Simulation summary

We ran HSE06+D3 on ZnCd2Se2S in #36 and found that its calculated band gap is 2.1 eV.

We ran r2SCAN+rVV10 on Sr3BiN in Pm-3m and found that its magnetic moment is 0.0 μB per atom.

When MnBa35O36 in #156 is calculated with r2SCAN0, the formation energy is -2.7 eV per atom.

When 4H-carborundum is calculated with r2SCAN+rVV10, the volume is 10 Å³ per atom. Measurements on SiC (R3m) find a volume of 10.33 Å³/atom (diffraction).

When half-Heusler SnGaLi is calculated with DFT-r2SCAN, the formation energy is -0.3 eV per atom.

We ran DFT-r2SCAN on Al8Cd8MgNa6P16 in #1 and found that its calculated band gap is 1.8 eV.

When Ta4TiSc3C8(01-12) surface in #166 is calculated with PET-MAD, on structures that it relaxed and DFT didn't (remark: on the ScTaC2 side of (01−12), next to C), the energy of H2's fragments side by side by a learned potential, which relaxed the structures is -1.51 eV.

When NbSbO4 in #15 is calculated with DFT-HSE06, the calculated band gap is 3.2 eV. Experimentally, NbSbO4 (Pna21) has a band gap of 3.1 eV (powder).

When stannic sulfide in #147 is calculated with DFT-HSE06, the calculated band gap is 2.4 eV. As measured, SnS2 (2H) has a band gap of 2.18 eV.

When Al3SbTe3 in #31 is calculated with r2SCAN+rVV10, the formation energy is -0.4 eV per atom.

When AlNiSc(101) surface in #74 (non-spin-polarized) is calculated with DFT-r2SCAN, the surface energy is 1.7 J/m².

We ran DD-r2SCANH with spin-orbit coupling on InGeAsO6 in #102 and found that its calculated band gap is 3.4 eV.